formula	symmetry	functional	V/N [A^3/atom]	observed
rhombohedral NbO6Tc	R3	r2SCAN+rVV10	12.8	-
tetragonal Al2SrTe4	I422	r2SCAN+rVV10	33.0	-
Dy3WO6(BO3)	P63	r2SCAN meta-GGA	11.8	-
rhombohedral AlSnTe	R-3m	r2SCAN+rVV10	32.5	-
rhombohedral Br3Cl3Sc2	R3	r2SCAN+D4	28.5	-
defect chalcopyrite HgIn2Te4	-	r2SCAN+rVV10	35.1	volume 33.81 Å³/atom (diffraction)
Cs2Hg3Se4	Ibam	r2SCAN+rVV10	32.1	-
tetragonal CdNi	P4/mmm	r2SCAN meta-GGA	14.7	CdNi (Fd-3m): volume 15.41 Å³/atom (293 K, diffraction)
monoclinic tetraphosphorus nonaoxide (P4O9)	Pm	r2SCAN meta-GGA	12.3	-
tetragonal AsCsHgRu	P4/nmm	r2SCAN meta-GGA	28.7	-
cubic CaIr4Y	F-43m	r2SCAN meta-GGA	17.8	-
orthorhombic F5H3Sr	Pcca	r2SCAN meta-GGA	10.9	-
KB2PO6	Cc	r2SCAN+rVV10	13.5	-
hexagonal Ni12P7Sc2	P-6	r2SCAN meta-GGA	11.7	volume 12.20 Å³/atom (295 K, diffraction)
rhombohedral cesium tin fluoride (CsSnF3)	R3m	r2SCAN meta-GGA	22.8	CsSnF3 (P21/c): volume 22.72 Å³/atom (296 K, diffraction)
Cs3Nb2Br9	P63/mmc	r2SCAN+rVV10	33.1	-
FeSi-type AlPd	-	r2SCAN meta-GGA	14.4	-
trigonal AgNiSn2	P-3m1	r2SCAN meta-GGA	19.8	-
orthorhombic CuLi2P	Cmcm	r2SCAN+rVV10	14.4	CuLi2P (P-3m1): volume 13.68 Å³/atom (diffraction)
La2TeI2	P-3m1	r2SCAN+rVV10	38.7	-
LiI	P63mc	r2SCAN meta-GGA	33.0	LiI (Fm-3m): volume 27.00 Å³/atom (diffraction)
monoclinic Na2O3Ti	C2/m	r2SCAN meta-GGA	11.0	-
Nb4VTe4	I4/m	r2SCAN meta-GGA	23.2	-
Na3LuTiO5	P1	HSE06 hybrid DFT	11.9	-
(NO)(PF6)	R3	rev-vdW-DF2	12.2	-
tetragonal F2Sr2Tl	I4/mmm	r2SCAN+rVV10	23.6	-
GeSeS	Pmmn	r2SCAN+rVV10	23.9	-
orthorhombic FePTi	Pnma	r2SCAN meta-GGA	12.6	-
hexagonal Ca2NNa	P63/mmc	r2SCAN meta-GGA	27.0	-
tetragonal BCl4Li	P-42c	r2SCAN+rVV10	22.4	-
rhombohedral B6Co6EuNi6	R-3m	r2SCAN meta-GGA	9.9	-
cubic ClCs6FTe2	Fm-3m	r2SCAN+rVV10	44.0	-